tetragonal YOF by HSE06@PBE => computed Eg^dir 6.909 eV; vs measured: YOF (R-3m): band gap 7.2 eV (powder)
MgHgSeTe (Pmm2) by revTPSS => computed Eg^dir 0.595 eV
Ru4GeSi3 (R3), -1.5% uniaxial strain along [0001] by r2SCAN => computed Eg^dir 0.355 eV
monoclinic Bi3SbTe6 (Pm, no. 6), -1.2% uniaxial strain parallel to [100] by r2SCAN+D3(BJ) => computed Eg^dir 0.612 eV
monoclinic In4P3As (Cm, no. 8), -0.5% (010) biaxial strain by PBEsol => computed Eg^dir 0.320 eV
La2YAl3O9 (Cmmm), at 6 GPa by PBE0@PBE => computed Eg^dir 6.012 eV
GeBi2S2Te2, ultrathin sheet, uniaxial ΔL/L0 = +0.8% along the in-plane direction orthogonal to a shortest lattice vector by WC => computed Eg^dir 1.039 eV
rhombohedral Cd5S2SeTe2 (R3m, no. 160), -0.75% uniaxial strain parallel to [0001] by LDA (remark: doubtful: the gap is so narrow that the bands may be crossed or inverted) => computed Eg^dir 0.026 eV
rhombohedral MoS2, 2 GPa by LDA => computed Eg^dir 1.828 eV
alpha′-Ga2S3 (Cc, no. 9), strained +2.25% in shear between [100] and [010] by PBE => computed Eg^dir 1.589 eV; vs measured: unstrained Ga2S3 (Cc): band gap 3.2 eV
hexagonal ZrS2 (P63mc, no. 186) by PBE => computed Eg^dir 1.408 eV
rock-salt AgI by GLLB-SC => computed Eg^dir 2.969 eV; vs measured: AgI (wurtzite, P63mc): band gap 2.8 eV (300 K)
monoclinic Sb4Se3SI4 (Pm, no. 6), -2% uniaxial strain parallel to [100] by r2SCAN => computed Eg^dir 1.639 eV
CuPt-ordered Ga2PAs by GW (G0W0 from LDA) => computed Eg^dir 1.179 eV; vs measured: GaP0.5As0.5 (alloy, F-43m): smallest direct gap 2.04 eV (polycrystal, 1e+17 carriers per cm³, 300 K, electroreflectance)
InGaP2 (P3m1), -1.2% biaxial strain in the (0001) plane by GW (G0W0 from LDA) => computed Eg^dir 1.394 eV; vs measured: unstrained InGaP2 (alloy, F-43m): band gap 1.9 eV (295 K)
Pb2ZrTiO6 (P4/mmm) by GW (G0W0 from PBEsol) => computed Eg^dir 2.867 eV